{"compound": "Ga3NbHf4", "space_group": "I4/mmm", "method": "MACE-MPA-0 (machine-learned potential)", "cell volume per atom [Å3/atom]": 18.7}
{"compound": "Cd3MgS2Se2", "space_group": "Cmmm", "system": "+0.5% uniaxial strain along [010]", "method": "PBEsol", "E_strained − E_unstrained [meV atom⁻¹]": 0.134, "uniaxial stress (tension positive) [GPa]": 0.526}
{"compound": "TaNi2P2", "space_group": "P-3m1", "method": "RPA@r2SCAN", "ΔHf [eV atom⁻¹]": -0.57}
{"compound": "MgHf4C2As", "space_group": "P-6m2", "system": "+0.8% strain applied along the [0001] axis", "method": "SevenNet-l3i5 (machine-learned potential)", "E_strained − E_unstrained [meV atom⁻¹]": 0.307, "uniaxial stress (tension positive) [GPa]": 0.715}
{"compound": "GaAlAg6Sr4", "space_group": "Fmm2", "method": "N12", "density of states within about 0.4 eV of the Fermi energy [states/eV per atom]": 0.556}
{"compound": "HfCd4SiO8", "space_group": "P2/m", "method": "r2SCAN", "density [g/cm³]": 7.735, "average nearest-neighbor distance [Å]": 2.037, "a-axis lattice constant [Å]": 5.527, "length of lattice vector b [Å]": 3.087, "cell length c [Å]": 9.882, "lattice angle β of the conventional cell [degrees]": 93.10}
{"compound": "Sc2Sb", "space_group": "P4/nmm", "method": "r2SCAN", "cell volume per atom [Å3/atom]": 23.3, "expt.": "volume = 23.09 Å³/atom (293 K, diffraction)"}
{"compound": "Mn2Sn", "space_group": "P-62m", "system": "no spin", "method": "PBEsol", "density of states within about 0.2 eV of the Fermi energy [states/eV per atom]": 1.744}
{"compound": "Mn2WGe", "space_group": "P4/mmm", "system": "(001) plane strained biaxially by +2.25%", "method": "SevenNet-0 (machine-learned potential)", "remark": "doubtful: it relaxed to a cell whose proportions differ from the given one's by over 8%", "E_strained − E_unstrained [meV atom⁻¹]": 5.692, "average of the two in-plane principal stresses (tension taken as positive) [GPa]": 2.971}
{"compound": "Pb3Be3S2Se4", "space_group": "Cm", "system": "-1.5% uniaxial strain along [010]", "method": "PBEsol+D3(BJ)", "remark": "doubtful", "electron effective mass m* [m0]": 0.59}
{"compound": "Al3CuAs2Te2", "space_group": "P-4m2", "method": "PBEsol", "Debye temperature ΘD from the average sound velocity [K]": 295.5}
{"compound": "GaSc3In2N6", "space_group": "Pm", "method": "PET-OMAD-S (machine-learned potential)", "G_VRH [GPa]": 106.7, "Young's modulus (Voigt–Reuss–Hill average) [GPa]": 269.2, "Poisson's ratio νH in the Hill approximation": 0.261, "longitudinal acoustic velocity (polycrystalline average) [km s⁻¹]": 7.234, "transverse sound velocity vt of the polycrystalline aggregate [km s⁻¹]": 4.112, "Debye temperature ΘD from the average sound velocity [K]": 605.3}
{"compound": "NiZr3O", "space_group": "Cmcm", "system": "+1% strain applied along the [100] axis", "method": "PBEsol+DMFT", "largest persistent d-electron local moment in the paramagnet [Bohr magnetons]": 0.058, "highest instantaneous on-site magnetic moment of the d electrons [Bohr magnetons]": 1.059, "mass enhancement m*/m": 1.056}
{"compound": "SrCa5Te6", "space_group": "C2/m", "method": "MS1", "remark": "doubtful", "electron effective mass m* [m0]": 0.37}
{"compound": "W2VSnS8", "space_group": "Imm2", "system": "-2.25% biaxial strain in the (010) plane, other dimensions held", "method": "HSE06+D3(BJ)", "remark": "doubtful: the cells may be in different spin or electronic states, so their differences needn't come from the stated change", "net magnetic moment μ [μB per atom]": 0.11}
{"compound": "HgGa4As4S", "space_group": "R3m", "method": "HSE06", "calculated VBM–CBM gap [eV]": 1.15}